Calculated properties

We ran DFT (r2SCAN) on C11b Cr₂Al (biaxially strained by +1.6% in the (110) plane, cell otherwise fixed) and found that its DOS within ~0.2 eV of EF is 0.790 states/eV per atom, its mean magnitude of the group velocity on the Fermi surface is 2.989 10⁵ m/s, its total energy per atom referenced to zero strain is 8.889 meV/atom and its avg. in-plane stress (+ = tension) is 6.939 GPa.
We ran PET-OMat-S (machine-learned potential) on chalcopyrite CuAlSe₂ (#122) (+1.5% uniaxial strain parallel to [110]) and found that its wavenumber of the lowest-lying optical phonon at the Brillouin zone centre (negative if imaginary) is 54.55 cm^-1.
We ran TM on HfTeH₂ (#160) and found that its volume is 13.4 Å^3/atom.
We ran TASK on the barium lanthanum ruthenium oxide Ba₂LaRuO₆ (#148) (+2% uniaxial strain parallel to [0001]) (remark: not the ground state) and found that its maximum site-projected spin moment is 2.178 μB. Experimentally, unstrained Ba2LaRuO6 (P-1) has an ordered moment of 1.96 μB (powder, for Ru, neutron diffraction).
We ran HSE06+D3(BJ) on Re2MoS3Se2Te (Cm) and found that its me* is 0.60 mₑ.
We ran PET-OMat-S (machine-learned potential) on Ti₃MoWAl intermetallic (#139) and found that its compression modulus is 141 GPa.
We ran r²SCAN+rVV10 on the manganese telluride MnTe (#186) (in the CdTe lattice) and found that its maximum site-projected spin moment is 4.688 μB. Experimentally, MnTe (P63/mmc) has an ordered moment of 4.62 μB (for Mn, at 2 K, by neutron diffraction, on a single crystal).
When antiperovskite Mn₃PtN is calculated with hybrid DFT (HSE06) (remark: not the ground state), the DOS within ~0.2 eV of EF is 0.497 states/eV per atom, the spin polarisation near the Fermi level is -74.41 % and the maximum site-projected spin moment is 3.761 μB.
When N2H8AtCl (F-43m) is calculated with rVV10, the formation energy is -0.53 eV atom⁻¹.
We ran DFT (PBEsol) on Mg3ZnO4 (Pm-3m) (-1% biaxial strain in the (001) plane) and found that its calculated lowest direct bandgap is 3.437 eV.
When the copper cadmium gallium sulfide CuCdGaS₃ (#8) (biaxial ε∥ = -1.5%, (001) plane) is calculated with DFT (r2SCAN), the lattice constant a is 12.67 Å, the cell parameter along the b axis is 3.791 Å, the lattice parameter c is 5.635 Å, the mass density is 4.642 g cm⁻³, the nearest-neighbor distance averaged over all atoms is 2.306 Å and the shortest center-to-vertex distance in the Ga coordination polyhedron is 2.245 Å.
When CuInPd (P21/m) is calculated with DFT (PBEsol), the DOS within ~0.2 eV of EF is 0.273 states/eV per atom, the G_Hill is 46.21 GPa, the Young's modulus (Voigt–Reuss–Hill average) is 125.1 GPa, the free-carrier plasma energy averaged over all directions is 7.358 eV, the product of resistivity and electron mean free path, averaged over directions is 9.932 10⁻¹⁶ Ω m² and the ν_VRH is 0.354.
We ran PET-OMAD-S (machine-learned potential) on SnGeSi₄ (#119) (+1.2% shear, axes [110] and [001]) and found that its total energy per atom referenced to zero strain is 0.476 meV/atom and its shear stress component is 0.557 GPa.
We ran DFT (PBEsol) on Ti₂Rh intermetallic (#139) (biaxially strained by +1% in the (100) plane, cell otherwise fixed) and found that its wavenumber of the lowest-lying optical phonon at the Brillouin zone centre (negative if imaginary) is 169.4 cm^-1.
When the zirconium nickel copper silicide ZrNiCuSi₂ (#119) is calculated with MACE-MPA-0 (machine-learned potential), the G_Hill is 79.12 GPa, the Young's modulus (Voigt–Reuss–Hill average) is 201.3 GPa, the elastic stiffness constant C11 is 221.1 GPa, the elastic stiffness constant C12 is 87.72 GPa, the elastic stiffness constant C13 is 113.6 GPa and the elastic stiffness constant C33 is 264.9 GPa.
We ran DFT (r2SCAN) on VWSi₂C₄ (#156) (in the NbWSi₂C₄ lattice) and found that its nearest-neighbor distance averaged over all atoms is 1.944 Å and its ⟨dNN⟩ (V site, 4-fold coordination) is 1.979 Å.